Computed values

formula  symmetry  case  experiment  method  net moment [μB per atom]
tetragonal Fe3Pt2  I4/mmm, #139  -  -  PBEsol  1.8
orthorhombic CoFeNiPt  Pmmm, #47  -  Fe0.25Co0.25Ni0.25Pt0.25 (alloy, Fm-3m): saturation moment per atom 1.456 μB (50 K, isothermal magnetization curve)  LDA  1.3
monoclinic Hf2Si3Ti2V  Pm, #6  under biaxial strain of +1.5% in the (010) plane  -  PBEsol  0.1
CoCu  P-6m2  -  -  PBEsol  0.8